Computed values

At the r²SCAN+rVV10 level, CuFeSe2 (space group P-42m) shows a net magnetic moment of 0.00 μB/atom. At the r2SCAN meta-GGA level, NaCdF₃ (space group R3c) shows a bulk modulus of 59 GPa. At the r2SCAN meta-GGA level, NdAg6As (space group Cmcm) (no spin) shows a density of 9.23 g/cm³ and a states at Fermi level of 0.25 per eV per atom. According to r2SCAN meta-GGA, Na₂LiBO₃ (space group P2₁/m) has a volume of 10.7 Å³/atom. According to r²SCAN fit to orders, mean field, SrFe₂S₄ (space group I422) (transition: Néel) has a mean-field Néel temperature by the fit to orders of 2512 K. At the DFT (PBE) level, EuTiO3 (space group Pm-3m) shows a net magnetic moment of 0.00 μB/atom. In experiments on EuTiO3 (I4/mcm), the saturation moment per atom is 1.386 μB (powder, in a saturating field, 1.3 K, saturation magnetisation above 1.4 T). At the r²SCAN+rVV10 level, Hg₃Br₅Cl (space group Cmc2₁) shows a net magnetic moment of 0.00 μB/atom. At the r²SCAN+D4 level, SiH3Br (space group Cmc21) shows a net magnetic moment of 0.00 μB/atom. At the DFT (PBE) level, CoH₃TeO₆ (space group P6₃) (compare: mixture) shows a volume in PBE of 9.80 Å³ per atom and a formation energy in PBE of -0.932 eV per atom. At the r2SCAN meta-GGA level, Li₅TcO₆ (space group C2/m) shows an electronic permittivity by r2SCAN of 5.11. At the r2SCAN meta-GGA level, Ca₂YH₇ (space group Imm2) shows a theoretical band gap of 0.45 eV. At the r2SCAN meta-GGA level, LiNi₂CuB₂ (space group P6₂22) shows a formation energy of -0.29 eV/atom. At the r²SCAN+rVV10 level, Ba₂SiSe₄ (space group P2₁/m) shows a density of 4.89 g/cm³, an energy above competing phases of -83 meV/atom and a cohesive energy of 4.59 eV/atom. In the lab, it shows a density of 4.9 g/cm³ (monoclinic, calculated from X-ray cell). At the HSE06 hybrid DFT level, CaGa2O(BO3)2 (space group R32) shows a formation energy of -2.45 eV/atom. At the r2SCAN meta-GGA level, Nb₂MoB₄ (space group Immm) shows a volume of 10.2 Å³/atom. At the r²SCAN+U level, CaMnCl₄ (space group I4₁/a) shows a spin polarisation of a current along its best direction of 0.0 %, a largest altermagnetic splitting of 0.00 eV and a mean altermagnetic splitting of 0.000 eV.